Curie-Weiss temperature: calculated and measured

VBr2 (P-3m1)
- measured: -335 K (CdI2 type, magnetic susceptibility)
- calculated, r²SCAN+U+rVV10: -123 K

pyrite-type NiS2 (Pa-3)
- measured: -1500 K (pyrite)
- calculated, r2SCAN: -359 K

La2MgIrO6 (P21/c)
- measured: -19 K (from the magnetic susceptibility, on a polycrystal)
- calculated, r2SCAN: 31 K

spinel Ni2GeO4
- measured: -6 K (cubic)
- calculated, r²SCAN+U: 7.2 K

La5FeRe3O16 (P-1)
- measured: -84 K (pillared perovskite)
- calculated, r2SCAN: -367 K

Na2NiFeF7 (Imma)
- measured: -50 K
- calculated, r²SCAN+U: -117 K

anti-ThCr2Si2-type Gd2BiO2
- measured: -25 K (ThCr2Si2 type)
- calculated, r2SCAN: -37 K

NiPdF6 (R-3)
- measured: 4 K (LiSbF6 type)
- calculated, r²SCAN+U fit to orders: 14 K
- calculated, r²SCAN+U: 14 K